CdS (space group R3m) by DD-RSH-CAM => calculated min. direct gap 2.656 eV [measured: CdS (P63mc): band gap 2.42 eV]
SnPbSi$_2$Se$_6$ (space group #149) by rVV10 => V/N 27.7 Å^3/atom
SnSiO$_3$ (space group #148) by GW (G0W0@HSE06) => calculated min. direct gap 5.035 eV
SiCl$_3$ (space group #148), under an applied pressure of 6 GPa by r²SCAN+D3(BJ) (remark: without LO-TO splitting) => highest phonon wavenumber at q = 0 (without LO–TO splitting) 659 cm⁻¹
FePtNi (space group I4mm), +1.6% biaxial strain in the (110) plane by GGA-PBEsol => lowest zone-centre optic mode frequency (negative when imaginary) 118.6 cm⁻¹
Mo$_2$InGaO$_6$ (space group #6) by r²SCAN => V/N 12.9 Å^3/atom
Ga3Al3P4Sb2 (space group Pmm2) by HSE => calculated min. direct gap 1.410 eV
Hf$_2$ZrGa$_3$Al$_6$ (space group #69) by MS-PBEl => heat of formation -0.47 eV per atom
hexagonal FeGe, -2.4% [1-100] uniaxial strain by HSE => lowest zone-centre optic mode frequency (negative when imaginary) 95.61 cm⁻¹
K$_2$Tl$_3$InBr$_6$ (space group #5) by GGA-PBEsol => V/N 35.1 Å^3/atom
AuAs (space group P-3m1) by GGA-PBEsol => resistivity ρ at 300 K 12.4 μΩ·cm
NiO (space group #63) by GGA-PBEsol => density 7.018 g/cm³, average nearest-neighbor distance 2.062 Å, a 2.837 Å, cell parameter along the b axis 4.989 Å, unit-cell edge length c 4.995 Å, average nearest-neighbor distance at the 4-coordinate Ni site 2.068 Å [measured: NiO (Fm-3m): density 6.8 g/cm³ (theoretical density)]
TaTi3 (space group I4/mmm), on the lattice of TaAl3 by r²SCAN => basal-plane resistivity scaling figure of merit (ρ$_{0λ}$) 7.345 10⁻¹⁶ Ω m², product of resistivity and electron mean free path along the c direction 4.942 10⁻¹⁶ Ω m²
V3Cu2 (space group I4/mmm) by HSEsol => density of electronic states g(E) within roughly 0.2 eV on either side of the Fermi level 0.511 states/eV per atom
MgRh2O6 (space group P-31m) by HSE => bulk elastic modulus 138 GPa
YFe$_2$Ga$_2$C (space group #123), +1.5% (001) biaxial strain by GGA-PBEsol => lowest zone-centre optic mode frequency (negative when imaginary) 131.3 cm⁻¹